Simulation summary

crystal	symmetry	case	method	volume per atom [Å3/atom]	expt.
In2Ga2AlP5	R3m	-	PET-OMat-S (machine-learned potential)	23.0	-
GeBiSbS₄	R3m	-	rev-vdW-DF2	23.9	-
ordered In₀.₅Ga₀.₅AlO₃	R3	-	MACE-MPA-0 (machine-learned potential)	10.0	-
SbVO₄	I4₁md	-	PBE+U	11.5	-
ordered CdS₀.₅Se₀.₅	R3̄m	-	vdW-DF-cx	21.3	-
HfTi3O8	P2/m	-0.5% biaxial strain in the (100) plane	SevenNet-0+D3(BJ) (machine-learned potential)	11.0	-
Cd4SSeTe2	Pm	at 1.5 GPa	DFT (LDA)	28.4	-
Na₂MgGeO₄	C2/m	(001) biaxial strain, ε = -1.5%	PET-OMAD-S (machine-learned potential)	10.1	-
Pb2ZrTiO6	R3m	-	DFT-PBEsol	13.3	-
Pb₂InNbO₆	P4/mmm	-	DFT-PBE	14.2	-
Si₂GeO₆	C2	(001) biaxial strain, ε = +1.6%	vdW-DF-C09	12.4	-
LaGa2	P6/mmm	-	DFT (LDA)	22.6	volume = 23.72 Å³/atom (293 K, diffraction)
Ge3Si3N8	R3	+0.8% biaxial strain in the (0001) plane	DFT (LDA)	10.4	-
Pb₂ZrSnO₆	Pmm2	-	DFT-PBEsol	14.1	-
cubic Li3Bi	Fm-3m	-	PBE+D3(BJ)	17.9	-
beta-tridymite SiO₂	-	+0.8% [0001] uniaxial strain	RPBE	17.8	unstrained SiO2 (P63/mmc): volume = 15.23 Å³/atom (diffraction)